Simulation summary

Q: What does r²SCAN give for F6 K1 Mg2 Tl1 (P4/mmm, tetragonal)?
A: The volume is 13.1 Å³/atom.

Q: What does r²SCAN give for NiCu15 (P-6m2)?
A: The volume is 11.4 Å³/atom.

Task: estimate the r²SCAN result for Ba1 Ca1 Sr2 (Pmmm, orthorhombic).
Answer: volume 55.2 Å³/atom

Q: What does r²SCAN give for Cu1 Na1 O8 Re2 (C2/m, monoclinic)?
A: The volume is 15.2 Å³/atom.

Q: What does r²SCAN give for Ca1 F8 Ra3 (I4/mmm, tetragonal)?
A: The volume is 19.4 Å³/atom.

Q: What does r²SCAN give for Mg1 Ni6 Sc5 (Immm, orthorhombic)?
A: The volume is 15.3 Å³/atom.

Q: What does r²SCAN give for Li1 Sn1 (P2/m, monoclinic)?
A: The volume is 20.6 Å³/atom.
Experimentally, Li1 Sn1 (P2/m) has a volume of 20.53 Å³/atom (diffraction).

Task: estimate the r²SCAN result for Li1 Ru1 Sn4 (I4/mcm, tetragonal).
Answer: volume 20.7 Å³/atom
In experiments on it, the volume is 20.43 Å³/atom (diffraction).

Q: What does r²SCAN give for YCuSi (I41md)?
A: The volume is 18.8 Å³/atom.
Experiment gives YCuSi (P63/mmc) a volume of 18.49 Å³/atom (diffraction).

Q: What does r²SCAN+rVV10 give for As4 Ba3 Sb2 Sr3 (P-62m, hexagonal)?
A: The volume is 35.3 Å³/atom.

Task: estimate the r²SCAN result for Co2 Ge2 Nd1 (I4/mmm, tetragonal).
Answer: volume 16.6 Å³/atom

Q: What does r²SCAN give for Ga2 La1 (P6/mmm, hexagonal)?
A: The volume is 23.9 Å³/atom.
Measurements on it find a volume of 23.72 Å³/atom (293 K, diffraction).

Q: What does r²SCAN give for Ba1 Mg1 N3 Ta1 (Cmcm, orthorhombic)?
A: The volume is 14.7 Å³/atom.

Task: estimate the r²SCAN result for F5 Li3 Rb2 (Ibam, orthorhombic).
Answer: volume 16.6 Å³/atom

Q: What does r²SCAN give for CoPd2Pt6 (P-6m2)?
A: The volume is 15.0 Å³/atom.

Q: What does r²SCAN give for Dy1 Li1 Rh1 Sb1 (F-43m, cubic)?
A: The volume is 18.0 Å³/atom.